At the HSE06 level, cesium silver bismuth chloride double perovskite shows a calculated min. direct gap of 3.86 eV. According to G0W0@r2SCAN, LiHfS2 (space group R3m) has a G0W0 band narrowing at the Fermi level (r2SCAN starting point) of 1 %, a width of the occupied bands in r²SCAN-based single-shot GW of 1.14 eV and a G_0W_0(r²SCAN) QP spectral weight Z at the Fermi energy of 0.672. According to r²SCAN, Nd7Pt3 (space group P63mc) has a bulk modulus B_0 of 55 GPa. According to r2SCANh, Th2Se5 (space group Pbcn) has a calculated band gap of 1.56 eV. At the HSE06 level, ordered Ga0.5Al0.5N (space group Pmc21) shows a calculated min. direct gap of 4.38 eV, a crystallographic density D_x of 4.76 g/cm3 and an energy relative to the most stable decomposition products of 3 meV/atom. At the G0W0@HSE06 with spin-orbit coupling level, MgCu2-type HfMo2 shows a signed inversion gap at the G0W0 level (negative when bands are inverted) of -2.32 eV and a G₀W₀ margin of the topological class of 0.27 eV. According to r2SCANh, Zn2SnGeN4 (space group Pmn21) has a calculated min. direct gap of 1.80 eV, a calculated band gap with SOC of 1.80 eV, a crystallographic density D_x of 6.41 g/cm3 and an energy relative to the most stable decomposition products of 11 meV/atom. At the PBE0 level, CsMgPdF5 (space group Imma) shows a magnetic moment of 0.00 μ_B/atom. According to AMSET without the carriers' screening of phonons (r2SCAN's bands fitted to HSE06's, with spin-orbit coupling), Bi2SnSe4 (space group R-3m) has a ratio of POP to total scattering rate for holes in the pristine crystal at T = 600 K of 88 %, a ratio of the maximum p-type power factor along the best axis to the worst-axis power factor at the same carrier concentration (AMSET, 600 K) of 1.2, an AMSET best-axis power factor S²σ at optimal hole doping at 600 K of 32.1 μW/(cm K²), a p-type conductivity at p = 10¹⁹ cm⁻³ and 600 K (AMSET) of 110 S/cm and a μ_h (p = 10¹⁹ cm⁻³, 600 K, AMSET) of 45 cm²/(V s). At the HSE06 level, InSI (space group I41/a) shows a low-frequency dielectric constant of 5.5. According to r²SCAN, Os3Ge7 (space group Im-3m) has a ratio of the second-largest to the largest principal plasma energy of 1, a solar absorptance of a flat surface of 50 %, a daylight transmittance at a film thickness of 200 nm of 0.00 %, a Q_LSP (−ε′/ε″) at 555 nm of 0.00, an optical reflectance for 555 nm light of 35 % and a polarization contrast in reflectance at 555 nm of 0 points. According to HSE06, olivine-type calcium orthogermanate (remark: without LO-TO splitting) has a top zone-centre optical mode of 762 1/cm. At the BSE on r2SCAN level, Na5WO4N (space group Cmc21) shows a N K-edge linear dichroism of 6.82 Mb and a Bethe-Salpeter exciton binding energy E_b of the first N 1s absorption peak of 2.0 eV. At the r²SCAN level, BaSe2S (space group P21) shows a ΔH_f of -1.26 eV atom⁻¹. At the r2SCAN+rVV10, from the Fermi surface level, SbTeSe4 (space group P2/m) shows an average plasma frequency of 2.62 eV. At the r²SCAN level, Ni2TiSi (space group P63/mmc) shows a ΔH_f of -0.70 eV atom⁻¹. At the a fit to the RPA's screening (on r2SCAN's bands) level, HfSnO4 (space group Cmmm) shows a reciprocal screening length of 1.45 Å⁻¹. According to r²SCAN, the (105) surface of PbDy2O2 (space group I4/mmm) has a surface energy σ of 1.04 J/m². At the DD-RSH-CAM with spin-orbit coupling level, KGe2N3 (space group Cmc21) shows a calculated band gap of 3.91 eV. According to r²SCAN, the (100) surface of Cu2CdSnSeS3 (space group Cm) (remark: may be polar) has a surface energy σ of 0.48 J/m². According to r²SCAN, Y3Ga3Si (space group Imm2) (remark: the magnetic order is undecided) has a maximum atomic magnetic moment μ_max of 0.12 Bohr magnetons, a saturation magnetization of 0.05 T and an absolute spin polarisation at the Fermi level of 8 %. According to r²SCAN, ZrN (space group P63/mmc) (element: Zr) has an avg. screening shift (Zr 3d5/2) of 0.38 eV. According to Boltzmann equation in the hybrid HSE06, GdCuS2 (space group P21/c) (remark: without scattering by spins) has a max/min LTC anisotropy at 300 K (DFT-HSE06 + BTE) of 1.27, a κ_L along the lowest-κ direction at 300 K (HSE06, BTE) of 1.61 W/(m K) and a Tr(κ_ph)/3 at 300 K at the HSE06 level of 1.84 W/(m K). According to r2SCAN+rVV10, Ca2Al3Ge (space group Cm) has a ΔH_f of -0.39 eV atom⁻¹. According to r²SCAN, Y2TiO5 (space group Cmc21) has a magnetic moment of 0.00 μ_B/atom. According to Boltzmann equation in PET-OMat, on a structure that the potential relaxed and DFT didn't, Sc4Ga2O (space group Fd-3m) (temperature: 300) has an average phonon linewidth as a percentage of frequency at 300 K from a BTE calculation with a machine learning potential (MLP) of 7.53 %, a MLIP-BTE fraction of phonon thermal conductivity arising from intermode tunneling at 300 K of 26.39 %, a 4ph share of the total scattering rate of heat-carrying phonons at 300 K (phonon BTE with an ML potential) of 7.1 % and a phonon mean free path at which the normalized cumulative κ_L reaches 0.5 (BTE with an MLFF, T = 300 K) of 13.6 nm. According to TASK, AlSiO3 (space group P-31m) has a calculated energy difference ΔE_g between the smallest direct and fundamental band gaps in TASK of 0.36 eV. At the HSE06 level, ZnAlSbTe (space group R3m) (temperature: 300) shows a largest principal value of the lattice thermal conductivity tensor at 300 K (HSE06, phonon BTE) of 16.00 W/(m K), an average lattice thermal conductivity without isotope scattering at 300 K from the Boltzmann transport equation using HSE06 of 16.04 W/(m K), a four-phonon scattering fraction for heat-carrying phonons at 300 K (BTE, HSE06) of 14.8 %, a phonon mean-free-path at a normalised accumulated thermal conductivity of 0.5 at 300 K (Peierls–Boltzmann equation, HSE06) of 93.6 nm, a 300 K lattice thermal conductivity (LTC) along a from the Peierls–Boltzmann equation using HSE06 of 16.00 W/(m K) and a phononic thermal conductivity κ_ph parallel to the crystallographic b axis at 300 K from the BTE at the HSE06 level of 16.00 W/(m K). According to r²SCAN, ScTi3N4 (space group Pm-3m) has a modulus of elasticity in shear of 195 GPa and a Young's modulus of 472 GPa. According to derived from AMSET without the carriers' screening of phonons (r2SCAN's bands fitted to HSE06's, with spin-orbit coupling), and from the phonons' Boltzmann equation (r2SCAN+rVV10), Bi2AlSe4Br (space group C2/m) has a maximum n-type thermoelectric figure of merit at 600 K (κ_L scaled from 300 K) of 0.447. According to r²SCAN, Y4BiS2 (space group Cmcm) has a magnetic moment of 0.00 μ_B/atom. At the HSE06 level, monoclinic silver(I) carbonate shows a ΔH_f of -0.79 eV atom⁻¹. Experimentally, it has a formation enthalpy of -505.8 kJ/mol (powder, 298 K, standard thermochemical value).